Calculated properties

According to r²SCAN+rVV10, orthorhombic Cu2HgSnSe4 (space group Pmn2_1, orthorhombic) has a volume of 24.3 Å³ per atom. In experiments on Cu2HgSnSe4 (I-42m), the volume is 24.25 Å³/atom (diffraction).

According to r²SCAN, GdCuO3 (space group R-3c) has a volume of 10.8 Å³ per atom.

At the r²SCAN level, monoclinic Sc2Zr2N3 (space group C2/m, monoclinic) shows a volume of 13.5 Å³ per atom.

According to r²SCAN+U, rhombohedral GaCr(BO3)2 (space group R-3, rhombohedral) has a volume of 8.6 Å³ per atom.

According to r²SCAN+U, Ni(VO)2(PO4)2 (space group P21/c) has a volume of 11.3 Å³ per atom.

According to r²SCAN, cubic CdPd3O4 (space group Pm-3n, cubic) has a volume of 11.9 Å³ per atom. Experimentally, CdPd3O4 (Pm-3n) has a volume of 11.83 Å³/atom (diffraction).

At the r²SCAN+U level, tetragonal NiCoMnF6 (space group P4_2nm, tetragonal) shows a volume of 12.0 Å³ per atom.

According to r²SCAN, NH4MnAs3S6 (space group R3) has a volume of 18.4 Å³ per atom. In the lab, NH4MnAs3S6 (R3) shows a volume of 17.63 Å³/atom (93 K, diffraction).

At the r²SCAN level, cubic Ca2NH (space group Fd-3m, cubic) shows a volume of 15.9 Å³ per atom. Measurements on Ca2NH (Fd-3m) find a volume of 16.28 Å³/atom (293 K, diffraction).

According to r²SCAN, ZrSe2 (space group P21/m) has a volume of 23.6 Å³ per atom.

At the r²SCAN level, Eu2MgH6 (space group P-3m1) shows a volume of 11.3 Å³ per atom.

According to r²SCAN+rVV10, U(P2S6)2 (space group I41/a) has a volume of 24.2 Å³ per atom.